Calculations on V2SbS (R3m, rhombohedral) with OFR2 yield a cell volume per atom of 16.1 Å3/atom. With r2SCANh, we obtain for Rb2CaCdAs2 (P-4m2) a theoretical lowest direct bandgap of 1.480 eV. With Stillinger-Weber (force field), we obtain for ordered Hg0.5Zn0.5S0.25Te0.75 (Pm, monoclinic) a cell volume per atom of 28.3 Å3/atom. Calculations on ordered In0.75Al0.25P (Pm, monoclinic) with rMS-RPBEl yield a theoretical VBM–CBM gap of 1.39 eV. Measurements on In0.75Al0.25P (alloy, P63mc) find a band gap of 2.05 eV (nanostructure, 300 K, cathodoluminescence). With rVV10, we obtain for Cu2TeBr6 (R-3, rhombohedral) an E_f of -0.57 eV/atom. With HSE06 hybrid DFT, we obtain for SnZrSe4 (I-4) (on the lattice of SnGeSe4) a theoretical VBM–CBM gap of 1.76 eV. Calculations on Sn3S2Se2Te2 (P3m1) with HSE06 hybrid DFT yield a density of states within about 0.2 eV of the Fermi energy of 0.148 states/eV per atom. Calculations on NbW2S4Te2 (Cm, monoclinic) with HISS yield a theoretical VBM–CBM gap of 0.00 eV. Calculations on WReTeSe3 (Pmn21) with rev-vdW-DF2 yield a density of states within about 0.4 eV of the Fermi energy of 0.405 states/eV per atom. Calculations on SrSnF6 (R-3m, rhombohedral) with HSE06 hybrid DFT yield a theoretical lowest direct bandgap of 7.304 eV. Calculations on SrGaN (P4/nmm) with r2SCAN meta-GGA (remark: without LO-TO splitting) yield a top zone-centre optical mode of 702 cm-1. With r2SCAN meta-GGA, we obtain for B20 RuGe an a-axis lattice constant of 4.857 angstrom, a calculated density of 10.07 g cm⁻³, an average nearest-neighbor distance of 2.451 angstrom, a min. Ru–1NN distance of 2.451 angstrom and a distance from ruthenium to the furthest atom in its first coordination sphere of 2.974 angstrom. Measurements on RuGe (P213) find a = 4.846 Å (FeSi type, x-ray diffraction). With HSE06 hybrid DFT, we obtain for Sc2Fe3Ir (R-3m, rhombohedral) (remark: doubtful; without LO-TO splitting) a top zone-centre optical mode of 326 cm-1. Calculations on ordered Cs1.5Rb0.5AuP (Pm, monoclinic) with r2SCAN meta-GGA yield a calculated density of 5.683 g cm⁻³, an average nearest-neighbor distance of 3.007 angstrom, an a-axis lattice constant of 6.502 angstrom, a length of lattice vector b of 6.649 angstrom, a c-axis lattice parameter of 6.748 angstrom and a β (conventional cell) of 109.7 degrees. With rVV10, we obtain for 2H-niobium disulfide (uniaxial strain ∥ [11-20]: +3%) a cell volume per atom of 20.0 Å3/atom. With WC, we obtain for BeZnSi2Sb4 (I-4, tetragonal) a mh* (harmonic average over directions) of 0.142 mₑ.